Calculated properties

We ran r²SCAN on Bi(W) in omega-tungsten diboride (Bi doping level: 6.25%) and found that its lattice parameter a is 3.027 Å, its c lattice constant is 14.19 Å, its ⟨d_NN⟩ (dopant site, 10-fold coordination) is 2.556 Å and its relative change in volume per atom is 2.764 %.

When α-ferrous sulfate is calculated with r²SCAN, the lattice parameter a is 5.266 Å, the unit-cell edge length b is 7.984 Å and the c lattice constant is 6.578 Å.

When Zn(Ni) in PdNi2S4 (palladium nickel sulfide) (No. 141) (1 out of 8) is calculated with PBEsol, the lattice parameter a is 6.781 Å, the c lattice constant is 9.600 Å, the ⟨d_NN⟩ (dopant site, 6-fold coordination) is 2.407 Å and the relative change in volume per atom is 1.770 %.

In the lab, LaInO3 (Pnma) shows a = 5.94, b = 8.216, c = 5.723 Å (295 K, diffraction, on the paper's own axes). When orthorhombic perovskite lanthanum indate is calculated with r²SCAN, the lattice parameter a is 5.957 Å, the unit-cell edge length b is 8.257 Å, the c lattice constant is 5.736 Å, the mass density is 7.104 g/cm^3, the mean nearest-neighbour distance is 2.212 Å and the mean La–neighbor distance (8 nearest neighbors) is 2.629 Å.

Experiment gives WAlO4 (C2/m) a density of 7.69 g/cm³ (single crystal). We ran r²SCAN on WAlO4 (tungsten aluminum oxide) (No. 14) and found that its lattice parameter a is 5.387 Å, its unit-cell edge length b is 4.516 Å, its c lattice constant is 5.487 Å, its mass density is 7.526 g/cm^3, its mean nearest-neighbour distance is 1.909 Å and its conventional unit-cell parameter β is 114.7 °.

In experiments on Sb2SnTe4 (R-3m), a = 4.31, c = 41.7 Å (hR7, electron diffraction). When Sb2SnTe4 (No. 166) is calculated with r²SCAN+rVV10, the lattice parameter a is 4.332 Å and the c lattice constant is 42.13 Å.

When Cl substituting for S in rock-salt LuS (Fm-3m) (6.25% Cl) is calculated with PBEsol, the lattice parameter a is 5.312 Å, the ⟨d_NN⟩ (dopant site, 6-fold coordination) is 2.786 Å and the relative change in volume per atom is 0.338 %.

When Pt(Au) in Ti-V-Au compound Ti2VAu (No. 123) (1 out of 8) is calculated with r²SCAN, the lattice parameter a is 3.162 Å, the c lattice constant is 6.289 Å, the ⟨d_NN⟩ (dopant site, 14-fold coordination) is 2.935 Å and the relative change in volume per atom is -0.585 %.

We ran r²SCAN+D3(BJ) on Cl(I) in Br2IZr (No. 40) (1 out of 8) (remark: doubtful: the cells may differ in a second way, such as a distortion that only some of them made, so their differences needn't come from the stated change) and found that its lattice parameter a is 6.344 Å and its relative change in volume per atom is -0.317 %.

We ran r²SCAN+D3(BJ) on TiPt3S8 (P-3m1) and found that its lattice parameter a is 3.517 Å and its c lattice constant is 21.22 Å.

When the La-Ag-Zn compound La5AgZn4 (No. 123) is calculated with r²SCAN, the lattice parameter a is 3.777 Å, the c lattice constant is 18.72 Å, the mass density is 6.614 g/cm^3, the mean nearest-neighbour distance is 3.249 Å and the shortest interatomic contact is 3.228 Å.

We ran r²SCAN on SrPdP (strontium palladium phosphide) (No. 187) and found that its lattice parameter a is 4.134 Å and its c lattice constant is 4.468 Å.

We ran r²SCAN on Sc substituting for Sr in SrCaAg2 (P4/mmm) (1 in 8) and found that its lattice parameter a is 3.765 Å, its c lattice constant is 7.503 Å, its ⟨d_NN⟩ (dopant site, 14-fold coordination) is 3.357 Å and its relative change in volume per atom is -2.666 %.

We ran PBEsol on W(Cr) in VMo2CrO6 (vanadium molybdenum chromium oxide) (No. 146) (1 out of 4) and found that its lattice parameter a is 4.621 Å, its c lattice constant is 15.82 Å, its ⟨d_NN⟩ (dopant site, 6-fold coordination) is 2.053 Å and its relative change in volume per atom is 1.304 %.

We ran r²SCAN on Zr substituting for Ta in Cr2Ta2C3 (P-1) (1 in 10) and found that its lattice parameter a is 3.029 Å, its unit-cell edge length b is 5.168 Å, its c lattice constant is 5.401 Å, its ⟨d_NN⟩ (dopant site, 5-fold coordination) is 2.270 Å and its relative change in volume per atom is 0.956 %.

We ran PBEsol on Al substituting for Ni in ZrNi3S3 (R-3) (1 in 12) and found that its lattice parameter a is 6.280 Å, its c lattice constant is 17.98 Å, its ⟨d_NN⟩ (dopant site, 4-fold coordination) is 2.269 Å and its relative change in volume per atom is 1.399 %.